DFT results

Task: estimate the HSE06@PBE result for rubidium hexafluorostannate in P-3 (+5.4% [0001]/[1-100] shear strain).
Answer: calculated band gap 7.5 eV

Task: estimate the GLLB-SC result for Ga4TeSe3 in P3m1.
Answer: mean electron mass 0.11 m_e

Task: estimate the PBEsol result for YLiTi2O6 in Pmn21.
Answer: hole mass (harmonic mean over directions) 1.695 m_e

Task: estimate the SevenNet-l3i5 (machine-learned potential) result for iron in Fm-3m.
Answer: bulk modulus 123 GPa
In the lab, Fe (Im-3m) shows a bulk modulus of 165 GPa.

Task: estimate the PBE result for MgPbSSe in R3m ((11-20) plane strained biaxially by -1.6%) (remark: without LO-TO splitting).
Answer: top optical phonon 234 cm-1

Task: estimate the GFN1-xTB (tight binding) result for w-boron nitride in P63mc (uniaxial [1-100] strain of -2.4%).
Answer: volume 6 Å³/atom
Experiment gives unstrained BN (F-43m) a volume of 5.91 Å³/atom (diffraction).

Task: estimate the PBE+D3(BJ) result for WReS2Se2 in Pm.
Answer: density of states within about 0.4 eV of the Fermi level 0.181 states/eV per atom

Task: estimate the PET-OMat-S (machine-learned potential) result for Si8C3Ge5 in Cm (+2.4% biaxial strain in the (001) plane).
Answer: volume 18 Å³/atom

Q: What does r²SCAN0 give for MgCdS2 in P3m1?
A: The calculated band gap is 4.1 eV.

Task: estimate the PBEsol result for zinc blende tantalum monocarbide (at p = 3 GPa).
Answer: bulk modulus 250 GPa
As measured, TaC (Fm-3m) at ambient pressure has a bulk modulus of 330 GPa (298 K, isothermal).

Q: What does LDA give for iron monosilicide in Fm-3m (remark: not the ground state; doubtful)?
A: The volume is 12 Å³/atom.

Q: What does PET-OMat-S (machine-learned potential) give for YAg2P2 in I4/mmm (at the lattice parameters of YNi2P2) (remark: without LO-TO splitting)?
A: The top optical phonon is 743 cm-1.

Q: What does revPBE give for B2 YRh (uniaxial [001] strain of -1.5%)?
A: The volume is 21 Å³/atom.
Experiment gives unstrained YRh (Pm-3m) a volume of 19.77 Å³/atom (diffraction).

Task: estimate the PBEsol result for rock salt zirconium mononitride (uniaxial [001] strain of +2.25%).
Answer: volume 12 Å³/atom
Experiment gives unstrained ZrN (Fm-3m) a volume of 11.99 Å³/atom (diffraction).

Q: What does r2SCAN give for ordered Hg0.75Zn0.25S0.75Se0.25 in Pm (remark: doubtful)?
A: The calculated band gap is 0.2 eV.

Task: estimate the PBEsol result for KLaTi2O6 in P4/mmm.
Answer: energy relative to the Amm2 order 20.01 meV/atom

Task: estimate the PET-OMat-S (machine-learned potential) result for ScAl3C3 in P-6m2.
Answer: energy of formation 0.2 eV/atom

Task: estimate the MACE-MPA-0 (machine-learned potential) result for CdIn2SiO6 in P4/mmm.
Answer: lowest optical phonon at the zone centre (negative if imaginary) -368.9 cm⁻¹

Task: estimate the r2SCAN result for ScGa3Al2N6 in P3m1.
Answer: energy of formation -1.1 eV/atom

Task: estimate the PBEsol result for Sr3HfTi2O9 in P4/mmm ((110) plane strained biaxially by +0.8%).
Answer: energy relative to the unstrained cell 1.608 meV/atom and mean in-plane stress, positive in tension 2.797 GPa

Q: What does PBE give for LaNi4B4 in P42/n?
A: The lattice constant a is 7.335 Å and the lattice constant c is 3.690 Å.

Task: estimate the PET-MAD-S 1.6+D3(BJ) (machine-learned potential) result for HfO2 in P42/nmc (-1.2% biaxial strain in the (001) plane).
Answer: energy relative to the unstrained cell 6.196 meV/atom and mean in-plane stress, positive in tension -7.635 GPa

Q: What does CHGNet 0.3.0 (machine-learned potential) give for FePdAgIn in F-43m (at p = 2 GPa)?
A: The volume is 17 Å³/atom.

Q: What does LDA give for SnCdSe2 in R3m?
A: The volume is 32 Å³/atom.